PET-OMat-S (machine-learned potential) run on orthorhombic Ag5NiSn2 in Pmm2, orthorhombic, +2% uniaxial deformation along [100] finished: total energy per atom referenced to zero strain = 1.387 meV/atom, uniaxial stress σ (positive in tension) = 1.195 GPa
DFT-PBE run on hexagonal HfNbN2 in P-6m2, hexagonal finished: V/N = 11.2 Å^3/atom
Tersoff (force field) run on 4H-germanium, external pressure of 6 GPa finished: V/N = 21.1 Å^3/atom [lab value: Ge (Fd-3m) at ambient pressure: volume 22.63 Å³/atom (298 K, diffraction)]
DFT (LDA) run on monoclinic ZrPt3Se8 in P2/m, monoclinic finished: density of states N(E) averaged over approximately E_F ± 0.4 eV = 0.283 states/eV per atom